{"formula": "PtNb2S6", "sg": "C2/m", "case": "-1.2% biaxial strain in the (001) plane", "xc": "GFN1-xTB (tight binding)", "density of states within about 0.2 eV of the Fermi energy [states/eV per atom]": 0.254}
{"formula": "Be₂Mg₅ZnS₈", "sg": "C2", "xc": "r2SCAN", "cell volume per atom [Å3/atom]": 19.9}
{"formula": "Ni2PtAl3", "sg": "P3m1", "case": "+1% biaxial strain in the (10-10) plane", "xc": "r2SCAN", "cell volume per atom [Å3/atom]": 13.5}
{"formula": "Nb₅Cd₂", "sg": "I4/mmm", "xc": "r2SCAN", "cell volume per atom [Å3/atom]": 18.9}
{"formula": "rocksalt potassium chloride", "sg": "Fm-3m", "xc": "HSE06@PBE", "calculated E_g [eV]": 6.55, "measured": "band gap = 8.5 eV (rock-salt, approximate)"}
{"formula": "perfluoropentacene (C₂₂F₁₄)", "sg": "C2/m", "xc": "HSE06+D3", "shortest center-to-vertex distance in the C coordination polyhedron [angstrom]": 1.205, "maximum first-shell bond length around carbon [angstrom]": 1.406}
{"formula": "C10H10O4S2", "sg": "P-1", "xc": "r2SCAN+D3(BJ)", "formation energy per atom [eV per atom]": -0.40}
{"formula": "Hf₂VS₂Se₄", "sg": "Cm", "case": "ε_biax = +2% in the (001) plane, all other strains zero", "xc": "vdW-DF2", "remark": "doubtful: the result may owe much to the strain of another method's geometry", "density of states within about 0.2 eV of the Fermi energy [states/eV per atom]": 0.488}
{"formula": "SrFe₂Se₄", "sg": "I4/m", "case": "ε_biax = +0.8% in the (001) plane", "xc": "SevenNet-0 (machine-learned potential)", "strain-induced change in total energy [meV/atom]": 0.468, "average in-plane normal stress (+ tensile, − compressive) [GPa]": 0.385}
{"formula": "La2Mo4O15", "sg": "P21/c", "case": "+1% biaxial strain in the (001) plane", "xc": "PBEsol", "strain-induced change in total energy [meV/atom]": 0.775, "average in-plane normal stress (+ tensile, − compressive) [GPa]": 0.855}
{"formula": "sodium manganese dioxide (NaMnO₂)", "sg": "P-1", "case": "fixed AgMnO₂ cell", "xc": "LDA+U", "maximum site-projected spin moment [μB]": 3.615, "measured": "unstrained NaMnO2 (P-1): ordered moment = 2.92 μB (for Mn, neutron powder diffraction)"}
{"formula": "Mn₅CuGe₂", "sg": "Amm2", "case": "-3% uniaxial deformation along [010]", "xc": "HSE06", "magnetic moment [Bohr magnetons per atom]": 2.46}
{"formula": "Tl₂AgRhCl₆", "sg": "Fm-3m", "xc": "PBEsol", "electron effective mass [m₀]": 0.41}
{"formula": "Sc₂GaAlN₄", "sg": "I-4", "xc": "DSH", "calculated lowest direct band-gap energy E_dir [eV]": 4.841}
{"formula": "CaBAsO5", "sg": "P3121", "xc": "MACE-MPA-0 (machine-learned potential)", "formation energy per atom [eV per atom]": -2.32}
{"formula": "Rb₂AuI₃Br₂", "sg": "P-1", "xc": "r2SCAN", "remark": "doubtful", "reciprocal of the direction-averaged inverse hole effective mass [m₀]": 0.167}
{"formula": "Al₈P₅As₃", "sg": "Amm2", "case": "Amm2-ordered, unlike-pair fraction 54%", "xc": "r2SCAN", "total energy with respect to the Amm2 configuration with 38% unlike-atom pairs [meV/atom]": 0.295}
{"formula": "Hf₅In₂Sn", "sg": "I4/mmm", "xc": "r2SCAN", "calculated E_g [eV]": 0.00}
{"formula": "La₃CuZrS₇", "sg": "P6₃", "case": "ε_biax = -1.2% in the (10-10) plane", "xc": "HSE06", "calculated lowest direct band-gap energy E_dir [eV]": 2.892, "reciprocal of the direction-averaged inverse hole effective mass [m₀]": 1.144, "strain-induced change in total energy [meV/atom]": 1.766, "average in-plane normal stress (+ tensile, − compressive) [GPa]": -0.996}
{"formula": "Cu₂CdSnSeTe₃", "sg": "Cm", "case": "-3% strain along [100], no Poisson relaxation", "xc": "r2SCAN", "strain-induced change in total energy [meV/atom]": 7.304, "uniaxial tensile stress (negative in compression) [GPa]": -2.691}
{"formula": "Sc₃Pd₂Cu", "sg": "P-3m1", "case": "fixed Sc₃Au₂Cu cell", "xc": "MACE-MPA-0 (machine-learned potential)", "VRH shear modulus G [GPa]": 32.88, "aggregate Young's modulus Y (VRH) [GPa]": 85.28, "elastic stiffness coefficient c11 [GPa]": 115.3, "elastic stiffness coefficient c12 [GPa]": 48.93, "elastic stiffness coefficient c13 [GPa]": 46.73, "elastic stiffness coefficient c33 [GPa]": 114.4}
{"formula": "Co₅PdAl₆", "sg": "Cmmm", "xc": "MS-B86bl", "magnetic moment [Bohr magnetons per atom]": 0.18}
{"formula": "CH₄N₂O", "sg": "P2₁2₁2", "case": "under an applied pressure of 0.5 GPa", "xc": "HSE06+D3(BJ)", "cell volume per atom [Å3/atom]": 8.1}
{"formula": "Be₃Cd₃SeTe₅", "sg": "P3m1", "xc": "HSEsol", "calculated E_g [eV]": 1.48}
{"formula": "TaCoGe₂", "sg": "P4/nmm", "xc": "HSE06", "formation energy per atom [eV per atom]": -0.14}
{"formula": "kesterite Cu2ZnSnSe4", "sg": "I-4", "case": "+3% shear strain between [100] and [001]", "xc": "PBEsol", "strain-induced change in total energy [meV/atom]": 2.238, "shear component of the stress tensor [GPa]": 1.062}
{"formula": "MgAgCd₂Te₄", "sg": "Ama2", "case": "fixed MgAgZn₂Te₄ cell", "xc": "PBEsol", "density of states within about 0.4 eV of the Fermi energy [states/eV per atom]": 0.391}
{"formula": "C₂H₈CdI₂N₄S₂", "sg": "P2₁/c", "xc": "r2SCAN+D3(BJ)", "calculated E_g [eV]": 3.61, "measured": "optical gap = 3.83 eV (ultraviolet cut-off of the transmission spectrum)"}
{"formula": "TiPdGe", "sg": "P-6m2", "xc": "HSE06", "wavenumber of the lowest-lying optical phonon at the Brillouin zone centre (negative if imaginary) [cm-1]": 92.19}
{"formula": "MnFePtNi₅", "sg": "Amm2", "xc": "HSEsol", "density of states within about 0.2 eV of the Fermi energy [states/eV per atom]": 0.160, "electron spin polarization in an energy window around E_F [%]": 26.38, "maximum site-projected spin moment [μB]": 3.950}
{"formula": "Ga2B2N3As", "sg": "Imm2", "xc": "r2SCAN+rVV10", "cell volume per atom [Å3/atom]": 12.0}
{"formula": "Lu₃Co₂Zn", "sg": "P4/mmm", "case": "fixed Y₃Co₂Zn cell", "xc": "PBEsol", "transverse acoustic velocity v_T in polycrystalline form [km/s]": 2.036, "θ_D from elastic constants [K]": 250.9}